Calculated properties

Compound & Space group & Case & observed & Functional & Result \\
\hline
Rb$_2$TlTb$_3$S$_6$ & C2/m, #12 & under 1 GPa & - & HISS & highest spin moment of any atom 5.984 Bohr magnetons \\
Se$_2$S & P1, #1 & - & - & N12-SX & calculated band gap E$_g$ 2.46 eV \\
1T-TiSe$_2$ & - & ε_[11-20] = +0.75%, uniaxial & unstrained TiSe2 (P-3m1): volume 21.60 Å³/atom (diffraction) & r2SCAN+D3(BJ) & volume 21.9 A^3/atom \\
ordered Mg$_{0.25}$Cd$_{0.75}$Se & P2$_1$/m, #11 & - & - & r2SCAN meta-GGA & formation energy -0.84 eV per atom \\